Computed values

With LDA, we obtain for wurtzite GaN with 33.3% Ca and 16.7% Nb on the cation sublattice (cell and ions relaxed to zero stress, single Ga24Ca16Nb8N48 SQS cell) (remark: not checked against measurements) a unit-cell parameter a of 3.415 Å and a c-axis lattice constant of 5.215 Å. Calculations on wurtzite AlN with Si on 12.5% of the cation sites and compensating vacancies on 4.17% of the cation sites (stress-free, one quasi-random Al40Si6N48 cell) with HSE06 (remark: not checked against measurements) yield a unit-cell parameter a of 3.089 Å and a c-axis lattice constant of 4.941 Å. With PBEsol, we obtain for wurtzite AlN with Ca on 8.33% of the cation sites and Si on 8.33% of the cation sites ((0001) film at 0% biaxial strain, one quasi-random Al40Ca4Si4N48 cell) (remark: not checked against measurements) a unit-cell parameter a of 3.149 Å and a c-axis lattice constant of 5.040 Å. With r2SCAN, we obtain for B2 LuMg (space group Pm-3m) an a-axis lattice constant of 3.717 Å. Experiment gives LuMg (Pm-3m) a = 3.7 Å (diffraction). Calculations on wurtzite GaN with Zn on 8.33% of the cation sites and Zr on 8.33% of the cation sites ((0001) film at -2% biaxial strain, one quasi-random Ga40Zn4Zr4N48 cell) with r2SCAN (remark: not checked against measurements) yield a unit-cell parameter a of 3.166 Å and a c-axis lattice constant of 5.271 Å. With LDA, we obtain for wurtzite AlN with 8.33% B on the cation sublattice, the B atoms filling neighboring basal planes in turn (Al44B4N48 periodic cell, no epitaxial constraint, relaxed lattice) (remark: not checked against measurements) a unit-cell parameter a of 3.055 Å and a c-axis lattice constant of 4.875 Å. Calculations on polar orthorhombic (Pca21) ZrO2 with Mg on 3.12% of the cation sites and Nb on 6.25% of the cation sites (cell and ions relaxed to zero stress, single Zr29Nb2MgO64 SQS cell) with r2SCAN (remark: not checked against measurements) yield a unit-cell parameter a of 5.279 Å, a unit-cell dimension along the b axis of 5.055 Å and a c-axis lattice constant of 5.087 Å. Calculations on Mg/Ti co-doped rocksalt GaN with 16.7% Mg and 16.7% Ti on the cation sites (cell and ions relaxed to zero stress, single Ga32Mg8Ti8N48 SQS cell) with r2SCAN+rVV10 (remark: not checked against measurements) yield a unit-cell parameter a of 4.235 Å. With LDA, we obtain for wurtzite AlN with 8.33% Mg and 8.33% Ti on the cation sublattice ((0001) film, biaxial strain ε = +3%, one quasi-random cation arrangement in an Al40Mg4Ti4N48 cell) (remark: not checked against measurements) a unit-cell parameter a of 3.225 Å and a c-axis lattice constant of 4.800 Å. With PBEsol, we obtain for B-doped wurtzite Al0.67Sc0.33N with B on 8.33% of cation sites ((0001) film, biaxial strain ε = 0%, one quasi-random cation arrangement in an Al28Sc16B4N48 cell) (remark: not checked against measurements) a unit-cell parameter a of 3.252 Å and a c-axis lattice constant of 4.894 Å. Calculations on wurtzite Al0.75Sc0.25N:Ge with 18.8% cation-site substitution and 6.25% of cation sites vacant for charge compensation (cell and ions relaxed to zero stress, single Al24Sc12Ge9N48 SQS cell) with LDA (remark: not checked against measurements) yield a unit-cell parameter a of 3.234 Å and a c-axis lattice constant of 4.915 Å. Calculations on polar orthorhombic (Pca21) ZrO2 with S on 3.12% of the anion sites (Zr32O62S2 periodic cell, no epitaxial constraint, relaxed lattice) with r2SCAN+rVV10 (remark: not checked against measurements) yield a unit-cell parameter a of 5.302 Å, a unit-cell dimension along the b axis of 5.096 Å and a c-axis lattice constant of 5.096 Å. With r2SCAN, we obtain for hexagonal TiP (space group P63/mmc, No. 194) an a-axis lattice constant of 3.498 Å and a c lattice constant of 11.681 Å. Experimentally, it has a = 3.487 Å (room-temperature form, similar to NiAs). Calculations on wurtzite Al0.67Sc0.33N with Lu on 16.7% of the cation sites (stress-free, one quasi-random Al24Sc16Lu8N48 cell) with LDA (remark: not checked against measurements) yield a unit-cell parameter a of 3.386 Å and a c-axis lattice constant of 4.804 Å. With r2SCAN+rVV10, we obtain for wurtzite GaN with 16.7% Zn and 16.7% Ge on the cation sublattice (cell and ions relaxed to zero stress, single Ga32Zn8Ge8N48 SQS cell) (remark: not checked against measurements) a unit-cell parameter a of 3.181 Å and a c-axis lattice constant of 5.183 Å. Calculations on a (110) superlattice of perovskite SrTiO3 and SrHfO3 (1 and 1 cation planes in turn, stress-free, space group P21, pseudocubic axes a ≤ b) with LDA (remark: not checked against measurements) yield a cell parameter a of 3.936 Å, a length of lattice vector b of 3.942 Å, a c lattice parameter of 4.001 Å, a cell volume per formula unit of 62.08 Å^3, an avg. ∠M–X–M (X = anion linking MX₆ octahedra) of 160.8 ° and a largest deviation of α, β or γ from 90° of 0.1 °. With PBEsol, we obtain for AlN:Sc (layered hexagonal, planarity enforced, 25% of cation sites, adjacent (0001) planes filled sequentially) (Al36Sc12N48 periodic cell, no epitaxial constraint, relaxed lattice) a unit-cell parameter a of 3.435 Å and a c-axis lattice constant of 4.184 Å. With r2SCAN+rVV10, we obtain for layered hexagonal (held flat) GaN with Y on 16.7% of the cation sites (clamped to the wurtzite phase's (0001) plane at +3% biaxial strain, one quasi-random Ga40Y8N48 cell) (remark: not checked against measurements) a unit-cell parameter a of 3.383 Å and a c-axis lattice constant of 4.825 Å. With HSE06, we obtain for polar orthorhombic ZrO2 whose cation sites are 12.5% Y and 6.25% Ce, with 3.12% of the O sites vacant to compensate (cell and ions relaxed to zero stress, single Zr26Y4Ce2O62 SQS cell) (remark: not checked against measurements; the polar phase is strongly distorted) a unit-cell parameter a of 5.263 Å, a unit-cell dimension along the b axis of 5.141 Å and a c-axis lattice constant of 5.140 Å. Calculations on cubic BaBi3 (space group Pm-3m, No. 221) with r2SCAN (remark: without dispersion, so weakly bound layers or chains may lie too far apart; the lattice has imaginary phonons at 295 K in one or more functionals) yield an a-axis lattice constant of 5.146 Å. Calculations on a random wurtzite Al0.917Sc0.083N alloy with r2SCAN yield an a-axis lattice parameter of 3.146 Å, a lattice constant c of 4.993 Å, a mean first-neighbor Al-N distance of 1.897 Å and a mean first-neighbor N-Sc distance of 2.057 Å. With PBEsol, we obtain for perovskite-phase SrTiO3 with Zr occupying 1 of the Ti sites in 4 formula units ((111) film clamped to the lattice of SrRuO3, space group P1, pseudocubic axes a ≤ b ≤ c) (remark: not checked against measurements; for one orientation of the dopants) a cell parameter a of 3.909 Å, a length of lattice vector b of 3.920 Å, a c lattice parameter of 3.952 Å, a cell volume per formula unit of 60.53 Å^3, an avg. ∠M–X–M (X = anion linking MX₆ octahedra) of 165.5 ° and a largest deviation of α, β or γ from 90° of 1.0 °. Calculations on Ca-Nb co-doped h-BN-like GaN (4.17% Ca, 2.08% Nb of cation sites), constrained to be planar (cell and ions relaxed to zero stress, single Ga45Ca2NbN48 SQS cell) with r2SCAN+rVV10 (remark: not checked against measurements) yield a unit-cell parameter a of 3.338 Å and a c-axis lattice constant of 4.686 Å. Calculations on cubic Li3Pb (space group Fm-3m, No. 225) with r2SCAN yield an a-axis lattice constant of 6.669 Å. In experiments on Li3Pb (Fm-3m), a = 6.687 Å (β-Li3Bi type, X-ray diffraction). With PBEsol, we obtain for SrHfO3 in the perovskite structure with 1 Y and 1 F substituting for Hf and O, respectively, per 8 f.u. (lowest-energy configuration found, zero stress, space group P1, pseudocubic axes with a ≤ b ≤ c) (remark: not checked against measurements) a cell parameter a of 4.091 Å, a length of lattice vector b of 4.094 Å, a c lattice parameter of 4.095 Å, a cell volume per formula unit of 68.58 Å^3, an avg. ∠M–X–M (X = anion linking MX₆ octahedra) of 154.8 ° and a largest deviation of α, β or γ from 90° of 0.5 °. Calculations on Ir3Sn7 (space group Im-3m) with r2SCAN yield an a-axis lattice constant of 9.429 Å. Measurements on Ir3Sn7 (Im-3m) find a = 9.36 Å (cubic, X-ray diffraction). With r2SCAN+rVV10, we obtain for a rutile TiO2 supercell of 16 formula units with 3 Ti replaced by Ga and another 1 Ga added interstitially (most stable of the configurations tested, unstressed P1 structure, axes as in ideal rutile with a ≤ b) (remark: not checked against measurements; the rutile cell can't hold a distortion that may lower it) a cell parameter a of 4.598 Å, a length of lattice vector b of 4.696 Å, a c lattice parameter of 2.941 Å, a cell volume per formula unit of 31.75 Å^3 and a largest deviation of α, β or γ from 90° of 0.8 °. With r2SCAN, we obtain for tetragonal MoBe12 (space group I4/mmm, No. 139) an a-axis lattice constant of 7.210 Å and a c lattice constant of 4.196 Å. When it is measured, a = 7.271, c = 4.234 Å. Calculations on vacancy-compensated Ca-doped Pca2₁ Hf0.5Zr0.5O2, Ca on 3.12% of cation sites and vacancies on 1.56% of O sites ((111) film, biaxial strain ε = +3%, one quasi-random cation arrangement in a Zr16Hf15CaO63 cell) with r2SCAN+rVV10 (remark: not checked against measurements) yield a unit-cell parameter a of 5.316 Å, a unit-cell dimension along the b axis of 5.111 Å and a c-axis lattice constant of 5.128 Å. With LDA, we obtain for perovskite SrHfO3 with 4 Ca for Sr in 8 formula units (one quasi-random cell, stress-free, space group Pm, pseudocubic axes a ≤ b ≤ c) (remark: not checked against measurements) a cell parameter a of 3.983 Å, a length of lattice vector b of 3.988 Å, a c lattice parameter of 4.000 Å and a cell volume per formula unit of 63.51 Å^3. Calculations on wurtzite GaN with Ca on 16.7% of the cation sites and Hf on 16.7% of the cation sites (stress-free, one quasi-random Ga32Ca8Hf8N48 cell) with r2SCAN+rVV10 (remark: not checked against measurements) yield a unit-cell parameter a of 3.348 Å and a c-axis lattice constant of 5.286 Å. Calculations on Zn/Nb co-doped rocksalt GaN with 33.3% Zn and 16.7% Nb on the cation sites (cell and ions relaxed to zero stress, single Ga24Zn16Nb8N48 SQS cell) with r2SCAN (remark: not checked against measurements) yield a unit-cell parameter a of 4.317 Å.